Simulation summary

hexagonal Al4MgSr in P6/mmm, +2% axial strain along [11-20] at fixed cross-section; mBEEF; D(E) averaged from about 0.2 eV below to about 0.2 eV above E_F: 0.425 states/eV per atom
tetragonal PbSnIn2 in I-4m2, -2% [010] uniaxial strain; PET-OMAD-S (machine-learned potential) (remark: doubtful: it relaxed to a cell whose proportions differ from the given one's by over 8%; without LO-TO splitting); top zone-centre optical mode: 91 cm-1
trirutile-type Bi2MgO6, +2% [001] uniaxial strain; r²SCAN; average strain perpendicular to the loading direction: -0.667 %
cubic zinc telluride (ZnTe) in F-43m, +1.6% [111] uniaxial strain; DD-r2SCANH; computed minimum direct band gap: 2.397 eV; vs observed: unstrained ZnTe (cubic, F-43m): band gap = 2.2 eV (298 K)
monoclinic sulfurous anhydride (SO2) in P21, pressurized to 3 GPa; rVV10; cell volume per atom: 14.8 Å3/atom; vs observed: SO2 (Aea2) at ambient pressure: volume = 18.45 Å³/atom (143 K, diffraction)
trigonal Cd2CaSb2 in P-3m1, pressurized to 6 GPa; PET-OMAD-S (machine-learned potential) (remark: doubtful); mean phonon thermal conductivity κ_ph at a temperature of 300 K: 1.897 W/m·K; in-plane (⊥ c) lattice thermal conductivity at 300 K: 1.974 W/m·K; c-axis lattice thermal conductivity at 300 K: 1.742 W/m·K; lattice thermal conductivity (κ_xx + κ_yy + κ_zz)/3 at 300 K with one isotope per element: 1.905 W/m·K; vs observed: Cd2CaSb2 (P-3m1) at ambient pressure: thermal conductivity = 1.06 W/(m K) (295 K, less the electrons' part, measured total less a negligible Wiedemann-Franz part)
orthorhombic TiLi2K2Te4 in C222; RS-DDH+SOC; computed minimum direct band gap: 2.258 eV
tetragonal InBSb2 in P-4m2, +2% axial strain along [100] at fixed cross-section; AM05; D(E) averaged from about 0.2 eV below to about 0.2 eV above E_F: 0.129 states/eV per atom